Computed values

compound; space group; system; functional; calculated electronic band gap [eV]; lab value
InBP2; R3m; -; LAK; 0.64; -
CuAlTe2; I-42d; -2.4% uniaxial strain along [110]; HSE; 1.92; unstrained CuAlTe2 (I-42d): band gap = 2.06 eV